Calculated properties

## RaHgF5 in Immm
HSE06 results
max. abs. magnetic moment per Hg atom (within atomic spheres): 0.36 μB
max. abs. magnetic moment per F atom (within atomic spheres): 0.18 μB

## RaIrF6 (radium iridium fluoride) in R-3m
HSE06 results
max. abs. magnetic moment per Ir atom (within atomic spheres): 0.54 μB

## Sr2CeIrO6 (strontium cerium iridium oxide) in P2_1/c
HSE06 results
max. abs. magnetic moment per Ir atom (within atomic spheres): 0.52 μB
observed: ordered moment 0.5 μB (for Ir, 4 K, neutron powder diffraction)

## NiV2O4(SeO3)2 in P-1
HSE06 results
max. abs. magnetic moment per Ni atom (within atomic spheres): 1.72 μB

## NiP3O9 in Pbcm
HSE06 results
max. abs. magnetic moment per Ni atom (within atomic spheres): 0.92 μB

## SrCo2F6 (strontium cobalt fluoride) in P-31m
HSE06 results
max. abs. magnetic moment per Co atom (within atomic spheres): 2.66 μB

## Cs2Cu2MnCl6 (cesium copper manganese chloride) in C2/m
HSE06 results
max. abs. magnetic moment per Mn atom (within atomic spheres): 4.49 μB

## LiTiCl4 (lithium titanium chloride) in P2/m
HSE06 results
max. abs. magnetic moment per Ti atom (within atomic spheres): 0.80 μB

## Li2PdF5 (lithium palladium fluoride) in Cmcm
HSE06 results
max. abs. magnetic moment per Pd atom (within atomic spheres): 0.59 μB

## Rb3Cr(OH)6 in R-3c
HSE06 results
max. abs. magnetic moment per Cr atom (within atomic spheres): 2.52 μB

## RbMoF4 (rubidium molybdenum fluoride) in P2_1/c
HSE06 results
max. abs. magnetic moment per Mo atom (within atomic spheres): 1.69 μB

## BaCoV2O8 (barium cobalt vanadium oxide) in P-3
HSE06 results
max. abs. magnetic moment per Co atom (within atomic spheres): 0.96 μB

## tetragonal spinel manganomanganic oxide
HSE06 results
max. abs. magnetic moment per Mn atom (within atomic spheres): 4.05 μB
observed: ordered moment 4.2 μB (give or take 0.1, for Mn²⁺ on the tetrahedral site, the largest, at 10 K, by neutron diffraction, on a powder of the natural mineral)

## RbVF4 (rubidium vanadium fluoride) in C2/c
HSE06 results
max. abs. magnetic moment per V atom (within atomic spheres): 1.52 μB

## Rb2IrBr4F2 in I4/mmm
HSE06 results
max. abs. magnetic moment per Ir atom (within atomic spheres): 0.52 μB

## Fe3(BO3)2 in Pnnm
HSE06 results
max. abs. magnetic moment per Fe atom (within atomic spheres): 3.50 μB

## Mg14ZnVO16 (magnesium zinc vanadium oxide) in Pmmm
HSE06 results
max. abs. magnetic moment per V atom (within atomic spheres): 2.19 μB

## BaCo2(PO4)2 in P-3
HSE06 results
max. abs. magnetic moment per Co atom (within atomic spheres): 2.51 μB

## Rb2MnI2Cl4 in I4/mmm
HSE06 results
max. abs. magnetic moment per Mn atom (within atomic spheres): 3.60 μB
max. abs. magnetic moment per I atom (within atomic spheres): 0.24 μB

## Co3O2(BO3) in Pbam
HSE06 results
max. abs. magnetic moment per Co atom (within atomic spheres): 2.59 μB
max. abs. magnetic moment per O atom (within atomic spheres): 0.10 μB
observed: ordered moment 3.8 μB (for Co, the largest of four cobalt sites, at a low temperature, by neutron diffraction)

## CuNiPtO4 (copper nickel platinum oxide) in Imma
HSE06 results
max. abs. magnetic moment per Ni atom (within atomic spheres): 1.66 μB
max. abs. magnetic moment per Cu atom (within atomic spheres): 0.70 μB

## K3NaCd2F9 (potassium sodium cadmium fluoride) in P-3m1
HSE06 results
max. abs. magnetic moment per Cd atom (within atomic spheres): 0.12 μB
max. abs. magnetic moment per F atom (within atomic spheres): 0.11 μB

## C12H12Cu2N2O10 in P-1
HSE06 results
max. abs. magnetic moment per Cu atom (within atomic spheres): 0.74 μB

## Ca3Fe2O6 in I4/mmm
HSE06 results
max. abs. magnetic moment per Fe atom (within atomic spheres): 3.77 μB
max. abs. magnetic moment per O atom (within atomic spheres): 0.19 μB

## BaCeTcN4 in P21/m
HSE06 results
max. abs. magnetic moment per Ce atom (within atomic spheres): 0.93 μB

## PdPaBr6 (palladium protactinium bromide) in C2/m
HSE06 results
max. abs. magnetic moment per Pd atom (within atomic spheres): 0.66 μB

## InWOF2 in P4/mmm
HSE06 results
max. abs. magnetic moment per W atom (within atomic spheres): 1.33 μB

## lithium hexafluoromanganate(IV) in P-3m1
HSE06 results
max. abs. magnetic moment per Mn atom (within atomic spheres): 2.55 μB

## CaCu3O4 (calcium copper oxide) in Pm-3n
HSE06 results
max. abs. magnetic moment per Cu atom (within atomic spheres): 0.67 μB

## Ta(PO4)2 in Pnma
HSE06 results
max. abs. magnetic moment per O atom (within atomic spheres): 0.49 μB

## RbCuFe(PO4)2 in P2_1/c
HSE06 results
max. abs. magnetic moment per Fe atom (within atomic spheres): 4.07 μB
max. abs. magnetic moment per Cu atom (within atomic spheres): 0.76 μB

## Ba2NiSbO6 in Fm-3m
HSE06 results
max. abs. magnetic moment per Ni atom (within atomic spheres): 1.44 μB